First-principles data

Within DFT (r2SCAN), Sr$_{3}$Ga$_{2}$Ge$_{4}$ (space group C2/m, #12) is found to have a ΔE$_{f}$ of -0.59 eV/atom.
Within DFT (r2SCAN), Fe$_{2}$NiAl (space group F$\bar{4}$3m, #216) is found to have a ΔE$_{f}$ of -0.29 eV/atom.
Within r2SCAN+rVV10, Na3AcNp2Te6 (space group C2/m) is found to have a ΔE$_{f}$ of -1.44 eV/atom.
Sr$_{3}$MgGe$_{2}$O$_{8}$ (space group P$\bar{3}$m1, #164) was studied in DFT (r2SCAN), where its ΔE$_{f}$ equals -2.69 eV/atom.
Within DFT (r2SCAN), AgCdGaF$_{6}$ (space group P$\bar{3}$1c, #163) is found to have a ΔE$_{f}$ of -2.36 eV/atom.
Within DFT (r2SCAN), TlGa2F9 (space group P321) is found to have a ΔE$_{f}$ of -2.58 eV/atom.
Within DFT (r2SCAN), α-Cs2MoO4 (space group Pnma) is found to have a ΔE$_{f}$ of -2.29 eV/atom. Experimentally, it has a formation enthalpy of -1514 kJ/mol (298.15 K, solution calorimetry).
Within r2SCAN+U, Sr$_{10}$Cu$_{5}$W$_{2}$Mo$_{3}$O$_{30}$ (space group P$\bar{1}$, #2) is found to have a ΔE$_{f}$ of -2.42 eV/atom.
Within DFT (r2SCAN), TlY(BO$_{3}$)$_{2}$ (space group R$\bar{3}$, #148) is found to have a ΔE$_{f}$ of -2.53 eV/atom.
Within r2SCAN+U, La5NiFe4O15 (space group C2/m) is found to have a ΔE$_{f}$ of -2.76 eV/atom.
Within DFT (r2SCAN), Ba3LaAg4 (space group P4/mmm) is found to have a ΔE$_{f}$ of -0.23 eV/atom.
Within DFT (r2SCAN), ErBiW$_{2}$O$_{9}$ (space group Pnma, #62) is found to have a ΔE$_{f}$ of -2.52 eV/atom.
Within r2SCAN+U, BiCuF6 (space group Fm-3m) is found to have a ΔE$_{f}$ of -2.05 eV/atom.
Ta$_{6}$IrSn (space group Pm$\bar{3}$, #200) was studied in DFT (r2SCAN), where its ΔE$_{f}$ equals -0.25 eV/atom.
Mg5Rh6Te (space group Cmmm) was studied in DFT (r2SCAN), where its ΔE$_{f}$ equals -0.56 eV/atom.
Within DFT (r2SCAN), Sc$_{10}$As$_{3}$P$_{3}$ (space group P$\bar{6}$2m, #189) is found to have a ΔE$_{f}$ of -1.27 eV/atom.